In the lab, ZnO (P63mc) shows a band gap of 3.2 eV (bulk). In the lab, ZnO (hexagonal, P63mc) shows a band gap of 3.3 eV. Within GW (G0W0@r2SCAN), ZnO in P3m1 is found to have a computed least direct gap of 3.03 eV, a computed band gap with spin-orbit coupling of 3.00 eV and a computed least direct gap with spin-orbit coupling of 3.00 eV. When ThOTe (P4/nmm) is measured, the optical gap is 1.45 eV (at an unstated temperature, by optical absorption, on a single crystal). ThOTe in P4/nmm (on the r2SCAN structure) was studied in G0W0@r2SCAN (remark: it relaxed far from the starting structure), where its computed least direct gap equals 1.80 eV. Np₂Tl₃LiSe₆ in No. 12 was studied in r2SCAN+rVV10, where its computed least direct gap equals 0.89 eV. Within HSE06, FeRbIO₆ in No. 149 is found to have a computed least direct gap of 3.43 eV and a computed band gap with spin-orbit coupling of 3.12 eV. Measurements on Rh2S3 (Pbcn) find a band gap of 0.8 eV (300 K, thermal activation). Within G0W0@PBE, dirhodium trisulfide in No. 60 (on the r2SCAN structure) is found to have a computed least direct gap of 0.64 eV. Within HSE06, RhLi₇O₆ in No. 146 is found to have a computed least direct gap of 1.21 eV. C₁₂H₆KN₄O₂S in No. 11 was studied in HSE06, where its computed least direct gap equals 1.16 eV. Mn₃ZnO₁₀ in No. 1 was studied in HSE06, where its computed least direct gap equals 3.42 eV. Measurements on CuN3 (I41/a) find a band gap of 4.17 eV. alpha-cuprous azide (on the r2SCAN structure) was studied in G0W0@PBE, where its computed least direct gap equals 2.78 eV. Within GW (G0W0@HSE06), CuGa2AsSe2 in I-4m2 is found to have a computed least direct gap of 1.18 eV, a computed band gap with spin-orbit coupling of 1.14 eV and a computed least direct gap with spin-orbit coupling of 1.14 eV. Within r2SCAN+rVV10, NpYK₂S₄ in No. 10 is found to have a computed least direct gap of 0.68 eV. Hf2Pd2AlBi in I-42d was studied in GW (G0W0@r2SCAN), where its computed least direct gap equals 0.51 eV, its computed band gap with spin-orbit coupling equals 0.50 eV and its computed least direct gap with spin-orbit coupling equals 0.50 eV. Within GW (G0W0@r2SCAN), Co₅Nb₄Sb₅ in No. 82 is found to have a computed least direct gap of 1.43 eV, a quasiparticle weight at valence top of 0.70, a quasiparticle weight at conduction bottom of 0.70, a computed band gap with spin-orbit coupling of 1.24 eV and a computed least direct gap with spin-orbit coupling of 1.41 eV. Experiment gives Sr4V2O21Se6 (Fdd2) a band gap of 2.66 eV (powder, UV-vis diffuse reflectance). Within G0W0@PBE, Sr₄V₂O₂₁Se₆ in No. 43 (on the r2SCAN structure) is found to have a computed least direct gap of 5.08 eV. Measurements on RuS2 (Pa-3) find a smallest direct gap of 1.85 eV. pyrite-type ruthenium(IV) sulfide (on the r2SCAN structure) was studied in G0W0@r2SCAN, plus r2SCAN's shift by spin-orbit coupling, where its computed least direct gap equals 1.41 eV. InZnON in No. 29 was studied in GW (G0W0@r2SCAN), where its computed least direct gap equals 1.38 eV, its quasiparticle weight at valence top equals 0.72, its quasiparticle weight at conduction bottom equals 0.78, its computed band gap with spin-orbit coupling equals 1.38 eV and its computed least direct gap with spin-orbit coupling equals 1.38 eV. Experimentally, PdS (P42/m) has a band gap of 1.6 eV (approximate, n-type) and a band gap of 1.6 eV. vysotskite (palladium monosulfide) in No. 84 was studied in GW (G0W0@HSE06), where its computed least direct gap equals 1.06 eV, its computed band gap with spin-orbit coupling equals 0.86 eV and its computed least direct gap with spin-orbit coupling equals 0.99 eV. KCrF6 in R-3 was studied in GW (G0W0@r2SCAN), where its computed least direct gap equals 2.91 eV and its computed band gap with spin-orbit coupling equals 2.88 eV. In experiments on Ag8SnSe6 (Pmn21), the band gap is 0.8 eV (powder, optical absorption). Ag8SnSe6 in Pmn21 (on the r2SCAN structure) was studied in G0W0@r2SCAN, plus r2SCAN's shift by spin-orbit coupling (remark: it relaxed far from the starting structure), where its computed least direct gap equals 0.88 eV. Within GW (G0W0@r2SCAN), marcasite ferrous disulfide is found to have a computed least direct gap of 1.67 eV, a quasiparticle weight at valence top of 0.72 and a quasiparticle weight at conduction bottom of 0.69. InAuTi in No. 216 was studied in GW (G0W0@r2SCAN), where its computed least direct gap equals 0.95 eV and its computed least direct gap with spin-orbit coupling equals 0.85 eV. Within GW (G0W0@r2SCAN), AlCdCuS₃ in No. 8 is found to have a computed least direct gap of 2.05 eV, a computed band gap with spin-orbit coupling of 2.04 eV and a computed least direct gap with spin-orbit coupling of 2.04 eV. Within HSE06, LiBaPuS3 in P21/m is found to have a computed least direct gap of 1.62 eV. half-Heusler BiNiTm was studied in GW (G0W0@HSE06) (remark: 4f levels left out), where its computed least direct gap equals 0.89 eV, its computed band gap with spin-orbit coupling equals 0.43 eV and its computed least direct gap with spin-orbit coupling equals 0.87 eV.